How well do first-principles methods describe CrSbSe3 (Pnma)?

Curie temperature: calculated: r2SCAN+rVV10 142 K | expt.: 71 K (from Arrott plots of the magnetisation, on a single crystal)
Band gap: calculated: DFT-r2SCAN 0.90 eV; DFT-HSE06 1.24 eV; r2SCAN+rVV10 0.86 eV; DFT-PBE 0.58 eV | expt.: 0.7 eV (polycrystal, resistivity against temperature)
Net moment: calculated: DFT-r2SCAN 0.6 μB/atom; DFT-PBE 0.6 μB/atom; r2SCAN+rVV10 0.6 μB/atom | expt.: 0.6 μB/atom (at 1.8 K, by magnetometry, on a polycrystal)